{"formula": "LuAsSSe3", "sg": "P1, triclinic", "xc": "AM05", "volume [Å^3/atom]": 23.7}
{"formula": "Ni2P", "sg": "Fm-3m", "experimental value": "Ni2P (P-62m): volume = 11.17 Å³/atom (diffraction)", "xc": "DFT (PBEsol)", "volume [Å^3/atom]": 11.6}
{"formula": "YAgSSe", "sg": "Cmm2", "case": "+0.75% uniaxial strain along [010]", "xc": "r2SCAN meta-GGA", "volume [Å^3/atom]": 23.3}
{"formula": "Al3In2N4As", "sg": "R3m, rhombohedral", "xc": "BLYP", "volume [Å^3/atom]": 16.2}
{"formula": "Ru2NbZr", "sg": "P4/mmm, tetragonal", "xc": "r2SCAN meta-GGA", "volume [Å^3/atom]": 16.5}
{"formula": "PtZrHfS6", "sg": "P3m1, trigonal", "case": "biaxially strained by +2.25% in the (0001) plane", "xc": "HSE06+D3(BJ)", "volume [Å^3/atom]": 20.6}
{"formula": "ordered GaP0.2As0.2Sb0.6", "sg": "R3m, rhombohedral", "xc": "PET-OMat-S (machine-learned potential)", "volume [Å^3/atom]": 26.9}
{"formula": "TlLi3", "sg": "Fm-3m, cubic", "case": "biaxially strained by +1% in the (111) plane", "experimental value": "unstrained TlLi3 (Fm-3m): volume = 18.55 Å³/atom (diffraction)", "xc": "PET-OMAD-S (machine-learned potential)", "volume [Å^3/atom]": 18.2}